DFT results

## In$_2$BiP [I-42d, No. 122]
r2SCANh results
energy of formation: -0.22 eV/atom

## ReCo$_2$B$_4$ [Immm, No. 71]
r2SCAN results
energy of formation: -0.12 eV/atom

## RbCOF$_3$ [P2$_1$/c, No. 14]
HSE06+D3 results
energy of formation: -2.13 eV/atom

## CNI [R3m, No. 160]
HSE06+D3 results
energy of formation: 0.61 eV/atom
measured: formation enthalpy 164.8 kJ/mol (solid-phase standard enthalpy of formation)

## Sn$_4$Se$_4$Br [P-3m1, No. 164]
r2SCAN+rVV10 results
energy of formation: -0.46 eV/atom

## YFe$_8$Al$_4$ [I4/mmm, No. 139]
r2SCAN results
energy of formation: -0.18 eV/atom

## brannerite-type ZnV2O6 [C2/m]
r2SCAN results
energy of formation: -2.33 eV/atom

## Cs3ErTe3 [C2/m]
r2SCAN+rVV10 results
energy of formation: -1.43 eV/atom

## BeSnP$_2$ [I-42d, No. 122]
r2SCAN results
energy of formation: -0.29 eV/atom

## CsTlO$_2$ [P6$_3$/mmc, No. 194]
r2SCANh results
energy of formation: -1.02 eV/atom

## HgPb$_2$Bi$_2$ [I4/mmm, No. 139]
r2SCAN+rVV10 results
energy of formation: 0.12 eV/atom

## SrCa$_2$Ag [Cmcm, No. 63]
r2SCAN results
energy of formation: -0.16 eV/atom

## In$_4$SnSb$_2$Se [I-42m, No. 121]
r2SCAN+rVV10 results
energy of formation: -0.24 eV/atom

## Pb$_3$Zn$_2$O$_8$ [C2/m, No. 12]
r2SCAN results
energy of formation: -1.11 eV/atom

## YSbS$_3$ [P2$_1$/m, No. 11]
r2SCAN+D4 results
energy of formation: -1.34 eV/atom

## ZrZnAl2 [P4/mmm]
r2SCAN results
energy of formation: -0.52 eV/atom